Computed values

- Ba2Cu3S5 (space group #65), +3% biaxial strain parallel to (001): GGA-PBEsol lattice constant a 4.720 Å, lattice constant b 24.10 Å, lattice constant c 4.216 Å, density 4.332 g/cm³, mean distance to the nearest neighbour 2.439 Å, shortest distance from S to its first shell of neighbours 2.217 Å
- D0a NbNi3, +0.8% biaxial strain parallel to (010): r²SCAN lattice constant a 4.248 Å, lattice constant b 5.035 Å, lattice constant c 4.548 Å, density 9.184 g/cm³, mean distance to the nearest neighbour 2.506 Å, shortest distance from Nb to its first shell of neighbours 2.522 Å; vs measured: NbNi3 (Pmmn): a = 4.26, b = 5.116, c = 4.565 Å (diffraction, on the paper's own axes)
- Rb2H2Te (space group #15), -0.8% biaxial strain parallel to (100): r²SCAN lattice constant a 10.71 Å, lattice constant b 5.962 Å, lattice constant c 10.38 Å, density 3.185 g/cm³, mean distance to the nearest neighbour 2.438 Å, shortest distance from Rb to its first shell of neighbours 3.501 Å
- Ag2HgGeSe3Te (space group #8): r²SCAN lattice constant a 8.622 Å, lattice constant b 8.448 Å, lattice constant c 7.423 Å, density 6.361 g/cm³, mean distance to the nearest neighbour 2.520 Å, β of the conventional cell 124.5 °
- SNF (space group P-421c), at 2 GPa: r2SCAN+D3(BJ) lattice constant a 8.867 Å, lattice constant c 4.007 Å, density 2.744 g/cm³, mean distance to the nearest neighbour 1.575 Å, shortest distance from S to its first shell of neighbours 1.545 Å, longest distance from S to its first shell of neighbours 1.650 Å; vs measured: SNF (P-421c) at ambient pressure: a = 9.193, c = 4.299 Å (single crystal, X-ray diffraction); SNF (tetragonal, P-421c) at ambient pressure: density 2.326 g/cm³ (293 K)
- BaMg2Sb2 (space group #139): r²SCAN lattice constant a 4.572 Å, lattice constant c 14.82 Å, density 4.604 g/cm³, mean distance to the nearest neighbour 3.057 Å, shortest distance from Mg to another atom 2.876 Å; vs measured: BaMg2Sb2 (Al2CaSi2 type, P-3m1): density 4.47 g/cm³ (X-ray density)
- Nb2S (space group #129), uniaxially strained by +2% along [110]: r2SCAN+D3(BJ) lattice constant a 3.358 Å, lattice constant c 9.083 Å, density 7.067 g/cm³, mean distance to the nearest neighbour 2.549 Å, shortest distance from Nb to its first shell of neighbours 2.509 Å, longest distance from Nb to its first shell of neighbours 3.358 Å
- BaSr2S3 (space group #164): r²SCAN lattice constant a 4.360 Å, lattice constant c 10.71 Å, density 3.848 g/cm³, mean distance to the nearest neighbour 3.068 Å